Simulation summary

AgAlO2 (P63/mmc) / DFT (PBEsol) (remark: without LO-TO splitting) / highest zone-center phonon 782 cm-1 [observed: AgAlO2 (3-layer polytype, R-3m): highest zone-centre phonon 711 cm⁻¹ (powder, Raman)]
La2PtNiN (P4/mmm) / DFT (PBEsol) (remark: without LO-TO splitting) / highest zone-center phonon 720 cm-1
ordered Sc<sub>0.2</sub>In<sub>0.6</sub>Ga<sub>0.2</sub>N (R3m) / r2SCAN meta-GGA (remark: without LO-TO splitting) / highest zone-center phonon 687 cm-1
Ca<sub>2</sub>SnTe<sub>3</sub> (Immm), -2% uniaxial deformation along [010] / DFT (PBEsol) (remark: without LO-TO splitting) / highest zone-center phonon 194 cm-1
SrLa2SnO6 (R-3) / r2SCAN meta-GGA (remark: without LO-TO splitting) / highest zone-center phonon 625 cm-1
BaLaTe<sub>2</sub> (P4/mmm) / MACE-MPA-0 (machine-learned potential) (remark: without LO-TO splitting) / highest zone-center phonon 139 cm-1
ordered CaAuAs<sub>0.5</sub>P<sub>0.5</sub> (P3m1), +1.8% shear, axes [0001] and [11-20] / PET-MAD-S 1.6 (machine-learned potential) (remark: doubtful; without LO-TO splitting) / highest zone-center phonon 217 cm-1
ordered ZnS<sub>0.8</sub>Se<sub>0.2</sub> (I-4) / DFT (PBEsol) (remark: without LO-TO splitting) / highest zone-center phonon 334 cm-1
ordered W<sub>0.5</sub>Mo<sub>0.5</sub>PtAl<sub>2</sub> (Pmmm) / PET-OMAD-S (machine-learned potential) (remark: without LO-TO splitting) / highest zone-center phonon 360 cm-1
AlB2-type HfB<sub>2</sub> (P6/mmm), +3% uniaxial deformation along [11-20] / PET-OMAD-S (machine-learned potential) (remark: without LO-TO splitting) / highest zone-center phonon 750 cm-1
Na<sub>2</sub>LaScSeS<sub>3</sub> (Pm) / MACE-MPA-0 (machine-learned potential) (remark: without LO-TO splitting) / highest zone-center phonon 265 cm-1
Ti<sub>4</sub>Ga<sub>3</sub>Hg (I4/mmm), with the lattice vectors of Ti<sub>4</sub>Cu<sub>3</sub>Hg / HSE06 hybrid DFT (remark: without LO-TO splitting) / highest zone-center phonon 340 cm-1